Computed values

- Al2In2N2PAs [Pmm2, no. 25], biaxially strained by +2% in the (100) plane: r²SCAN lattice constant a 3.768 Å, lattice constant b 7.239 Å, lattice constant c 5.338 Å, density 4.762 g/cm³, mean distance to the nearest neighbour 2.164 Å, shortest distance from Al to its first shell of neighbours 2.013 Å
- Ti2W5 [R-3m, no. 166]: r²SCAN lattice constant a 4.480 Å, lattice constant c 19.13 Å, density 15.20 g/cm³, mean distance to the nearest neighbour 2.688 Å
- Ga2AlBP4 [I-42m, no. 121]: r²SCAN lattice constant a 5.255 Å, lattice constant c 10.35 Å, density 3.500 g/cm³, mean distance to the nearest neighbour 2.146 Å
- NaBaP [P-62m]: PBEsol lattice constant a 7.853 Å, lattice constant c 4.632 Å, density 3.852 g/cm³, mean distance to the nearest neighbour 3.088 Å; vs experiment: a = 7.94, c = 4.676 Å (diffraction)